We ran hybrid DFT (HSE06) on AgHg2InTe4 (I-42m) and found that its theoretical minimum direct band gap is 0.48 eV.
When NdCuOTe (P4/nmm) is calculated with hybrid DFT (HSE06) (remark: 4f levels left out), the theoretical minimum direct band gap is 2.62 eV and the theoretical band gap in the presence of spin-orbit coupling is 2.00 eV. As measured, it has a band gap of 2.26 eV (293 K, optical absorption edge).
When Sr2ScNbO6 (P2_1/c) is calculated with hybrid DFT (HSE06), the theoretical minimum direct band gap is 4.66 eV, the theoretical band gap in the presence of spin-orbit coupling is 4.62 eV, the crystallographic density D_x is 5.22 g/cm³ and the signed distance to the hull of all other phases (positive above) is -52 meV atom⁻¹.
When K2NiF4-type barium orthostannate is calculated with DFT (r2SCAN), the theoretical minimum direct band gap is 3.76 eV.
We ran HSE06+D3 on scandium tellurate (P321) and found that its theoretical minimum direct band gap is 5.25 eV, its theoretical band gap in the presence of spin-orbit coupling is 5.14 eV, its crystallographic density D_x is 5.01 g/cm³ and its signed distance to the hull of all other phases (positive above) is -76 meV atom⁻¹.
We ran hybrid DFT (HSE06) on RbAgHfTe3 (P2_1/m) and found that its theoretical minimum direct band gap is 0.77 eV.
When Hg2GeS4 (I-42m) is calculated with hybrid DFT (HSE06), the theoretical minimum direct band gap is 2.06 eV, the crystallographic density D_x is 5.56 g/cm³ and the signed distance to the hull of all other phases (positive above) is -1 meV atom⁻¹.
When Ba2(CN2)I2 (C2/m) is calculated with hybrid DFT (HSE06), the theoretical minimum direct band gap is 4.80 eV, the theoretical band gap in the presence of spin-orbit coupling is 4.61 eV, the crystallographic density D_x is 4.42 g/cm³ and the signed distance to the hull of all other phases (positive above) is -1 meV atom⁻¹.
When anti-Ruddlesden-Popper Ca4Sb2O (I4/mmm) is calculated with hybrid DFT (HSE06), the theoretical minimum direct band gap is 1.86 eV, the theoretical band gap in the presence of spin-orbit coupling is 1.37 eV, the crystallographic density D_x is 3.89 g/cm³ and the signed distance to the hull of all other phases (positive above) is -66 meV atom⁻¹.
We ran hybrid DFT (HSE06) on strontium thiogallate (Cccm) and found that its theoretical minimum direct band gap is 3.94 eV.
When CuIn2AsS2 (I-4m2) is calculated with hybrid DFT (HSE06), the theoretical minimum direct band gap is 0.67 eV.
We ran r2SCANh on alpha-germanium telluride (R3m) and found that its theoretical minimum direct band gap is 1.20 eV, its theoretical band gap in the presence of spin-orbit coupling is 0.71 eV, its crystallographic density D_x is 5.91 g/cm³ and its signed distance to the hull of all other phases (positive above) is 45 meV atom⁻¹. In experiments on it, the optical gap is 0.5 eV and the density is 6.14 g/cm³.
We ran r2SCAN+rVV10 on Lu(ClO4)3·3H2O (P-1) and found that its theoretical minimum direct band gap is 6.54 eV.
We ran hybrid DFT (HSE06) on BaY2MgO5 (Immm) and found that its theoretical minimum direct band gap is 4.47 eV.
When calcium telluride (P6_3/mmc) is calculated with r2SCAN+rVV10, the theoretical minimum direct band gap is 2.32 eV.
When Cu2MgSiSe2S2 (C2) is calculated with hybrid DFT (HSE06), the theoretical minimum direct band gap is 2.48 eV, the theoretical band gap in the presence of spin-orbit coupling is 2.45 eV, the crystallographic density D_x is 4.07 g/cm³ and the signed distance to the hull of all other phases (positive above) is 8 meV atom⁻¹.